{"compound": "TiWCu", "space_group": "P4/nmm", "system": "+2.4% biaxial strain in the (110) plane", "method": "PET-MAD-S 1.6 (machine-learned potential)", "mean atomic volume [Å3/atom]": 15.0}
{"compound": "Li2AcBSe3S", "space_group": "Cm", "method": "r²SCAN", "a-axis length [Å]": 7.738, "cell length b [Å]": 9.452, "unit-cell parameter c [Å]": 5.987, "ρ [g/cm3]": 5.110, "mean nearest-neighbor separation [Å]": 2.274, "conventional unit-cell parameter β [degrees]": 129.4}
{"compound": "glaserite-type K₃LuV₂O₈", "method": "SevenNet-0 (machine-learned potential)", "mean atomic volume [Å3/atom]": 16.7, "measured": "volume = 16.07 Å³/atom (293 K, diffraction)"}
{"compound": "InGaS2", "space_group": "Pmn21", "method": "LDA", "electron band mass [m0]": 0.44}
{"compound": "MgPb2Se3", "space_group": "P-3m1", "system": "+2.4% biaxial strain in the (0001) plane", "method": "PBEsol", "electron band mass [m0]": 0.12}
{"compound": "VB", "space_group": "I41/amd", "method": "LDA", "mean atomic volume [Å3/atom]": 8.6, "measured": "VB (Cmcm): volume = 9.16 Å³/atom (295 K, diffraction)"}
{"compound": "Hf₃TiBi₂P₂", "space_group": "#156", "method": "r²SCAN", "remark": "without LO-TO splitting", "ω_max(Γ) [cm-1]": 377}
{"compound": "orthorhombic iron disulphide", "system": "+0.75% biaxial strain in the (001) plane", "method": "HSE06", "calculated minimum direct band gap [eV]": 3.056}
{"compound": "ScCo₂Pb", "space_group": "#225", "method": "PET-OMat-S (machine-learned potential)", "bulk modulus B_0 [GPa]": 132}
{"compound": "HfPt₂Se₅Te", "space_group": "#156", "method": "vdW-DF3-opt2", "ΔE_f [eV per atom]": -0.66}
{"compound": "Ga₄AlAs₃Sb₂", "space_group": "#160", "system": "+2.4% biaxial strain in the (10-10) plane", "method": "r²SCAN", "mean atomic volume [Å3/atom]": 26.0}
{"compound": "LaY₂Cd₃", "space_group": "#164", "method": "SCAN", "remark": "doubtful: it includes the strain energy of another functional's geometry", "ΔE_f [eV per atom]": -0.46}